Q: What does PBE give for hexagonal ZrHfN₂ [P6̄m2, hexagonal] (remark: doubtful)?
A: The average vF is 4.643 10⁵ m/s.

Task: estimate the PBEsol result for tetragonal K₂Na₂OI₂ [I4/mmm, tetragonal] (at 4 GPa).
Answer: volume change -14.47 %

Q: What does WC give for NaLiS2 [P3m1]?
A: The average volume per atom is 19.3 Å3/atom.

Q: What does PBE give for a two-dimensional structure of CuClBr?
A: The density of states N(E) averaged over approximately EF ± 0.2 eV is 1.144 states/eV per atom, the spin polarization around the Fermi energy is -75.25 % and the highest spin magnetic moment among all atomic sites is 0.457 Bohr magnetons.

Q: What does PBEsol give for rhombohedral NaVSe₂ [R3̄m, rhombohedral] (on the lattice of NaInSe2)?
A: The density of states at the Fermi level is 1.224 states/eV per atom, the average vF is 1.249 10⁵ m/s, the spin polarization around the Fermi energy is 100 % and the highest spin magnetic moment among all atomic sites is 1.939 Bohr magnetons.

Q: What does PBEsol give for BaSrTi2O6 [Fm-3m] (-1% biaxial strain in the (111) plane) (remark: doubtful)?
A: The directional harmonic mean hole mass ⟨1/mh*⟩⁻¹ is 1.093 mₑ.

Task: estimate the PBE result for tetragonal PbCuPF [P4/mmm, tetragonal].
Answer: density of states N(E) averaged over approximately EF ± 0.2 eV 0.235 states/eV per atom, average vF 9.246 10⁵ m/s, polycrystalline shear modulus in the Voigt-Reuss-Hill approximation 26.21 GPa, modulus of elasticity (Hill average) 67.69 GPa, single-crystal elastic constant C11 62.28 GPa and single-crystal elastic constant C12 27.69 GPa

Task: estimate the r2SCAN result for HfZr2TiO8 [P2/m] (+2% biaxial strain in the (001) plane).
Answer: average volume per atom 12.3 Å3/atom

Task: estimate the LDA result for orthorhombic Ti₂VMoSi₈ [C222, orthorhombic] (+6.75% shear strain between [100] and [001]).
Answer: density of states N(E) averaged over approximately EF ± 0.4 eV 0.359 states/eV per atom, strain energy Es 26.46 meV atom⁻¹ and shear stress τ 9.550 GPa

Task: estimate the CHGNet 0.3.0 (machine-learned potential) result for chalcopyrite MgSiN2 [I-42d] (-3.6% biaxial strain in the (001) plane, other dimensions held).
Answer: minimum optical phonon frequency ω_min at the Γ point (imaginary modes negative) 230.5 cm⁻¹

Task: estimate the SevenNet-0 (machine-learned potential) result for orthorhombic lithium zinc orthophosphate (LiZnPO₄) [Pnma, orthorhombic].
Answer: average volume per atom 10.5 Å3/atom
In experiments on LiZnPO4 (Cc), the volume is 11.97 Å³/atom (diffraction).

Q: What does LDA give for cubic sodium wolframate?
A: The calculated Eg (direct) is 4.690 eV.

Task: estimate the CHGNet 0.3.0 (machine-learned potential) result for InGaP2 [P3m1] (+2% uniaxial strain along [0001], other dimensions held).
Answer: strain energy Es 2.707 meV atom⁻¹ and σ (uniaxial, tension positive) 1.786 GPa

Task: estimate the PBEsol result for monoclinic CoPt₃Ni₂ [C2/m, monoclinic] (-1.5% biaxial strain in the (001) plane).
Answer: longest Pt–neighbour distance in the first coordination sphere 2.689 Å and εzz (z normal to the (001) plane) 1.458 %

Task: estimate the PET-OMat-S (machine-learned potential) result for orthorhombic InGaSb₂ [C222, orthorhombic].
Answer: average volume per atom 26.3 Å3/atom

Q: What does PBEsol give for hexagonal ZrW₃C₂ [P6₃/mmc, hexagonal]?
A: The density of states N(E) averaged over approximately EF ± 0.4 eV is 0.702 states/eV per atom.

Task: estimate the PBE result for hexagonal AuCdSn₂ [P6̄m2, hexagonal] (P-6m2 order with 25% unlike pairs).
Answer: density of states N(E) averaged over approximately EF ± 0.4 eV 0.435 states/eV per atom

Q: What does PBEsol give for tetragonal Pb₂NbTiO₆ [P4/mmm, tetragonal] (+3.6% biaxial strain in the (110) plane, other dimensions held) (remark: doubtful: the k-mesh, or the interpolation on it, may be too coarse)?
A: The density of states N(E) averaged over approximately EF ± 0.2 eV is 0.261 states/eV per atom.

Q: What does PBEsol give for MgZnGeO4 [Imma] (-1% uniaxial strain along [100])?
A: The strain energy Es is 0.839 meV atom⁻¹ and the σ (uniaxial, tension positive) is -2.386 GPa.

Q: What does LDA give for orthorhombic W₂MoSi₆ [C222, orthorhombic] (remark: without LO-TO splitting)?
A: The top zone-centre optical mode is 424 cm⁻¹.

Q: What does PET-OMat-S+D3(BJ) (machine-learned potential) give for t-elemental selenium?
A: The polycrystalline shear modulus in the Voigt-Reuss-Hill approximation is 14.97 GPa, the modulus of elasticity (Hill average) is 37.41 GPa, the single-crystal elastic constant C11 is 34.64 GPa, the single-crystal elastic constant C12 is 9.84 GPa, the single-crystal elastic constant C13 is 22.10 GPa and the single-crystal elastic constant C33 is 70.17 GPa.
In experiments on it, the shear modulus is 9 GPa, the Young's modulus is 23.4 GPa (hexagonal, isotropic average from single-crystal elastic constants, ultrasonics), the C11 is 19.8 GPa (at room temperature, on a single crystal), the C12 is 7.1 GPa (hexagonal, single crystal, 300 K), the C13 is 26.2 GPa (hexagonal, single crystal, 300 K) and the C33 is 76.1 GPa (trigonal, single crystal, 298 K).

Task: estimate the PBE result for rhombohedral Li₂SbNbO₆ [R3̄, rhombohedral] (-0.75% uniaxial strain along [0001]) (remark: without LO-TO splitting).
Answer: top zone-centre optical mode 782 cm⁻¹

Q: What does LDA give for orthorhombic ReBiO₄ [Cmcm, orthorhombic] (-1% uniaxial strain along [001])?
A: The density of states N(E) averaged over approximately EF ± 0.4 eV is 0.232 states/eV per atom, the strain energy Es is 0.842 meV atom⁻¹ and the σ (uniaxial, tension positive) is -1.820 GPa.

Task: estimate the PBEsol result for InGa3O6 [Cm].
Answer: shortest bond length from Ga to its first coordination sphere 1.786 Å and longest Ga–neighbour distance in the first coordination sphere 2.159 Å

Task: estimate the PBEsol result for ZrTiO4 [P4/mmm] (remark: doubtful: it includes the strain energy of another functional's geometry).
Answer: E_f -3.14 eV atom⁻¹
Experiment gives ZrTiO4 (Pbcn) a formation enthalpy of -2024.1 kJ/mol (298 K).

Task: estimate the PET-OMat-S (machine-learned potential) result for D1a MoNi₄ (+1% biaxial strain in the (001) plane).
Answer: average volume per atom 11.7 Å3/atom
In the lab, unstrained MoNi4 (I4/m) shows a volume of 11.66 Å³/atom (diffraction).

Task: estimate the AM05 result for orthorhombic KAuS [Cmcm, orthorhombic] (-1.6% uniaxial strain along [001]).
Answer: average electron effective mass 0.50 mₑ

Task: estimate the PBE+D3(BJ) result for monoclinic WMo₃S₅Se₃ [Cm, monoclinic] (+0.8% biaxial strain in the (100) plane).
Answer: average volume per atom 18.5 Å3/atom

Task: estimate the SevenNet-l3i5 (machine-learned potential) result for SnTiN2 [R-3m].
Answer: average volume per atom 12.6 Å3/atom

Q: What does revTPSS give for rhombohedral CdZnTe₂ [R3m, rhombohedral]?
A: The average electron effective mass is 0.09 mₑ.

Q: What does SCAN give for rock salt strontium monoxide (at 10 GPa) (remark: without LO-TO splitting)?
A: The top zone-centre optical mode is 274 cm⁻¹.
In the lab, SrO (Fm-3m) at ambient pressure shows a highest zone-centre phonon of 224.2 cm⁻¹ (TO mode).

Q: What does PBEsol give for monoclinic TaNbMoSi₆ [P2, monoclinic] (-1% uniaxial strain along [001])?
A: The lattice parameter along the a axis is 4.694 Å, the lattice parameter b is 6.548 Å, the unit-cell parameter c is 4.686 Å, the volumetric mass density is 7.132 g/cm³, the mean nearest-neighbor separation is 2.551 Å and the shortest bond length from Si to its first coordination sphere is 2.536 Å.